Computed values

crystal  space group  case  theory  remark  result  observed
hexagonal Cr2Co2SiGe  P-6m2  1/1 SL  LDA  doubtful  formation energy -0.22 eV per atom  -
Nb4Te4SeS  P2/m  2 + 2 superlattice  r2SCAN  -  density of states within about 0.4 eV of the Fermi level 0.349 states/eV per atom  -
trigonal NaCuMnTe2  P3m1  -  PBEsol+DMFT  -  largest lasting moment of a d shell in the paramagnet 4.781 μB; largest instantaneous moment of a d shell 4.804 μB  -
orthorhombic NdCo2Cd  Pmma  -  PET-OMat-S (machine-learned potential)  -  shear modulus (Hill average) 38.41 GPa; Young's modulus (Hill average) 98.95 GPa; highest zone-centre vibration of the computed cell 239.0 cm⁻¹; Poisson's ratio (Hill average) 0.288; longitudinal speed of sound in a polycrystal 3.960 km/s; transverse speed of sound in a polycrystal 2.161 km/s  -
C15 TaV2  Fd-3m  -  PBEsol  -  Poisson's ratio (Hill average) 0.411; longitudinal speed of sound in a polycrystal 4.974 km/s; transverse speed of sound in a polycrystal 1.932 km/s; elastic Debye temperature 266.8 K  Poisson's ratio 0.375 (300 K, resonant ultrasound spectroscopy), Debye temperature 295 K (polycrystal, from elastic constants, resonant ultrasound spectroscopy)
SnHgSe2  -  nanosheet, bilayer, 0° twist, Se atop Sn  HSE06+D3(BJ)  doubtful  electron affinity 4.11 eV  -
trigonal VCrGaC  P-3m1  -  PBEsol  -  lattice constant a 2.870 Å; lattice constant c 12.52 Å; density 6.867 g/cm³; mean distance to the nearest neighbour 2.132 Å; mean distance from Ga to its 12 nearest neighbours 2.756 Å  -
monoclinic Cu4TiGeS6  Cm  -  r2SCAN  -  hole mass (harmonic mean over directions) 0.895 m_e  -